Crystal; Space group; System; Method; Volume per atom [Å³/atom]; measured
TiWAlC; P-6m2; +0.5% uniaxial strain along [1-100]; PBEsol; 13.2; -
Ti4FeRh; P4/mmm; uniaxial [110] strain of -1%; MS-PBEl; 14.7; -
ScAlN2; C2/m; -; PBEsol; 9.9; -
A15 Nb3Al; Pm-3n; -; r2SCAN+SOC; 17.4; -
C8H2Cl4O4; C2/m; under 3 GPa; BEEF-vdW; 13.3; -
Tl2PuCl6; P-3m1; -; HISS; 31.4; -
C14H9I; Pnma; under 3 GPa; HSE06+D3(BJ); 9.5; C14H9I (Pnma) at ambient pressure: volume 11.48 Å³/atom (293 K, diffraction)
Sn5S2SeTe2; R-3m; (0001) plane strained biaxially by +1.6%; PBEsol; 27.3; -
Mg2Cd3InCu2; C222; -; PBEsol; 18.0; -
C8H12Se4; P-1; -; vdW-DF3-opt2; 11.8; -
TaWS5; C2/c; -; PET-OMat-S (machine-learned potential); 21.8; -
HgSnSTe; P2/m; -; PBEsol; 25.3; -
Ti5Ga2N3; R-3m; -; r2SCAN; 12.2; -
Fe5Hg; Cmmm; -; MACE-MPA-0 (machine-learned potential); 13.4; -
MnGa2Al6; P-62m; uniaxial [0001] strain of +1%; MACE-MPA-0 (machine-learned potential); 15.4; -
Cs2NaAgF6; Fm-3m; -; SevenNet-0 (machine-learned potential); 18.5; -
HfTiPt3Ni3; Fmmm; under 1.5 GPa; PET-MAD-S 1.6 (machine-learned potential); 13.8; -
HfTi3N2; P4mm; uniaxial [001] strain of +2.25%; PBEsol; 12.9; -
C8H4N2; P2_1/c; under 1.5 GPa; r2SCAN+D3(BJ); 10.0; C8H4N2 (P21/c) at ambient pressure: volume 11.77 Å³/atom (293 K, diffraction)
NiGaF6; R-3; AFM, alternating (10-11) planes; PBEsol; 11.2; -
TiPt8; I4/mmm; -; r2SCAN; 15.2; volume 14.96 Å³/atom (diffraction)
C3H5AuClN; P21/m; -; HSE06+D3; 12.9; -
ZnAlNO; Pmc2_1; -; PBEsol; 11.1; -
RbVBr6; F-43m; uniaxial [001] strain of +4.5%; PBEsol; 33.4; -
HfRhPb; Pnma; -; PET-OMAD-S (machine-learned potential); 19.9; -
NbS2; R-3m; -; GFN1-xTB (tight binding); 16.0; -
BI3; P6_3/m; under 6 GPa; rev-vdW-DF2; 28.2; BI3 (P63/m) at ambient pressure: volume 38.48 Å³/atom (diffraction)
Cu2CdGeTe4; I-4; -4.5% biaxial strain in the (001) plane; r2SCAN; 27.6; -
TiSHCl; R3m; -; rVV10; 15.0; -
Hf2TaTiCr8; P-4m2; -; AM05; 13.6; -
CdAlCl5; Immm; -; HSE06; 25.0; -
NbS; P-6m2; +2.25% biaxial strain in the (0001) plane; LDA; 15.3; unstrained NbS (P-6m2): volume 15.55 Å³/atom (diffraction)